Computed values

At the PET-OMat-S (machine-learned potential) level, Hf₂Ir₂Co₂InSi (P-4m2, #115) (remark: without LO-TO splitting) shows a top zone-centre optical mode of 248 cm-1.

According to MACE-MPA-0 (machine-learned potential), LaAs₂O₄I (P4/mmm, #123) (remark: without LO-TO splitting) has a top zone-centre optical mode of 452 cm-1.

According to SevenNet-0 (machine-learned potential), Sc₃Au₂Zn₂Ge₂ (Cm, #8) (remark: without LO-TO splitting) has a top zone-centre optical mode of 221 cm-1.

At the DFT (PBEsol) level, Ta₆IrRh (Pm-3, #200) (remark: without LO-TO splitting) shows a top zone-centre optical mode of 276 cm-1.

According to SevenNet-0 (machine-learned potential), Na₃Mn₂AsO₆ (C2/m, #12) (remark: without LO-TO splitting) has a top zone-centre optical mode of 544 cm-1.

According to PET-OMAD-S (machine-learned potential), Sr₄Pd₂Au (R-3m, #166) (remark: without LO-TO splitting) has a top zone-centre optical mode of 135 cm-1.

At the MACE-MPA-0 (machine-learned potential) level, Cd6SSe4Te (P3m1) (remark: without LO-TO splitting) shows a top zone-centre optical mode of 245 cm-1.

At the DFT (PBEsol) level, Nb8Pd (Fmmm) (remark: without LO-TO splitting) shows a top zone-centre optical mode of 215 cm-1.

According to PET-MAD-S 1.6+D3(BJ) (machine-learned potential), In2Ga2SSe5 (Cm) (remark: without LO-TO splitting) has a top zone-centre optical mode of 277 cm-1.

At the rVV10 level, C₁₉H₁₅NO₆S₄ (P-1, #2) (at 0.5 GPa) (remark: without LO-TO splitting) shows a top zone-centre optical mode of 3130 cm-1.

According to SevenNet-l3i5 (machine-learned potential), Al₄ZrNbO₁₀ (Amm2, #38) (remark: without LO-TO splitting) has a top zone-centre optical mode of 815 cm-1.

In experiments on Mg2GeO4 (Fd-3m), the highest zone-centre phonon is 777 cm⁻¹ (powder, Raman). At the MACE-MPA-0+D3(BJ) (machine-learned potential) level, Mg₂GeO₄ (C2/m, #12) (remark: without LO-TO splitting) shows a top zone-centre optical mode of 706 cm-1.